Computed values

[GGA-PBEsol] hexagonal AlW2N (P63/mmc), (10-10) surface plane, film thickness 4.9 Å: theoretical band gap = 0.00 eV
[GGA-PBE] tetragonal Rb2ClBr (P4/mmm), (1 1 0) surface plane, film thickness 14.5 Å: theoretical band gap = 3.87 eV
[GGA-PBEsol] stage-1 LiC6: theoretical band gap = 0.00 eV [expt.: band gap 0 eV (a metal, no gap)]
[GGA-PBE] tetragonal Al3As2Sb (I-4m2): theoretical band gap = 1.14 eV
[LDA] rhombohedral B2CTe (R3m), two-dimensional crystal, layer count 2: theoretical band gap = 0.00 eV
[HSE06@PBE] monoclinic AlBN2 (Cm), (0 1 0) surface plane, film thickness 4.1 Å: theoretical band gap = 2.59 eV
[GLLB-SC] tetragonal ZnMgF4 (P-421m), (1 0 0) surface plane, film thickness 7.1 Å: theoretical band gap = 8.51 eV
[optB86b-vdW] GeSi2N4 (Pm): theoretical band gap = 3.87 eV
[HSE06] orthorhombic TaFeO4 (Cmcm) (remark: doubtful: the step to a band edge, which was taken from another method's bands, may not hold here): theoretical band gap = 2.86 eV
[GGA-PBE] monoclinic Zr3HfSe7S (C2) (remark: doubtful: the gap is so narrow that the bands may be crossed or inverted): theoretical band gap = 0.14 eV
[r²SCAN] tetragonal MnBaGe (P4/nmm): theoretical band gap = 0.00 eV
[GGA-PBEsol] Pb, slab cut parallel to the (0001) plane, about 12 Å thick, with tin in place of the outermost lead: theoretical band gap = 0.00 eV
[GGA-PBEsol] tetragonal NiPtSi2 (P4mm), (1 1 0) surface plane, film thickness 6.9 Å: theoretical band gap = 0.00 eV
[GGA-PBEsol] orthorhombic Y2O3 (Pbcn): theoretical band gap = 4.29 eV [expt.: Y2O3 (Ia-3): band gap 5.6 eV (approximate)]
[GGA-PBEsol] cubic Al4As3P (P-43m): theoretical band gap = 1.23 eV
[GGA-PBE] TiNbAlC (P-6m2), (11-20) surface, 7.6 Å film: theoretical band gap = 0.00 eV
[GGA-PBEsol] trigonal TiO2 (P3221): theoretical band gap = 3.39 eV [expt.: TiO2 (phase not stated): band gap 3.1 eV (298 K)]
[HSE06@PBE] villiaumite (NaF), (0 0 1) surface plane, film thickness 11.4 Å: theoretical band gap = 7.79 eV [expt.: bulk NaF (Fm-3m): optical gap 10.6 eV (lowest absorption peak)]
[SCAN] zincblende CdS (F-43m): theoretical band gap = 1.39 eV [expt.: band gap 2.53 eV (zincblende, 300 K, direct)]
[HSE06] trigonal Li2RbH3 (P-3m1), (11-20) surface plane, film thickness 10.0 Å (remark: doubtful: the cells may differ in a second way, such as a distortion that only some of them made, so their differences needn't come from the stated change): theoretical band gap = 2.65 eV
[r2SCAN+rVV10] Janus SnSSe, two-dimensional crystal, 1-layer slab: theoretical band gap = 1.30 eV [expt.: SnSSe (alloy, P-3m1): band gap 1.59 eV (nanostructure, diffuse reflectance)]
[HSE06] trigonal ScLaTe3 (P3m1), two-dimensional crystal, layer count 2 (remark: doubtful: the gap is so narrow that the bands may be crossed or inverted): theoretical band gap = 0.04 eV
[GGA-PBEsol] Si4H, sheet: theoretical band gap = 0.61 eV
[GGA-PBEsol] monoclinic TiZrO4 (P2/c), (0 0 1) surface plane, film thickness 5.1 Å: theoretical band gap = 2.66 eV [expt.: bulk TiZrO4 (alloy, Pbcn): band gap 3.65 eV (diffuse reflectance at room temperature)]
[r²SCAN] ThRhSi3 (I4mm), (100) surface, 6.4 Å film: theoretical band gap = 0.00 eV [expt.: bulk ThRhSi3 (tI10, I4mm): band gap 0 eV (a metal, no gap)]
[LDA] PbGe3S4, two-dimensional crystal: theoretical band gap = 1.19 eV
[PBEsol+D3] monoclinic BiSbTe3 (C2/m), two-dimensional crystal, 1-layer slab: theoretical band gap = 0.88 eV
[PBE0@PBE] orthorhombic Sb2Se3 (Pnma): theoretical band gap = 1.87 eV [expt.: band gap 1.2 eV (orthorhombic)]
[LDA] monoclinic ZrO2 (P21/c), (001) surface, 10.4 Å film: theoretical band gap = 3.42 eV [expt.: bulk ZrO2 (monoclinic, P21/c): band gap 5.83 eV (direct)]
[GGA-PBEsol] trigonal Pb6SeTe5 (P-3m1), (10-10) surface plane, film thickness 7.8 Å: theoretical band gap = 0.53 eV
[LDA] GeSi4C (Imm2), (010) surface, 7.3 Å film: theoretical band gap = 0.00 eV
[PBE+D3(BJ)] GeAsSe (Pnna): theoretical band gap = 1.26 eV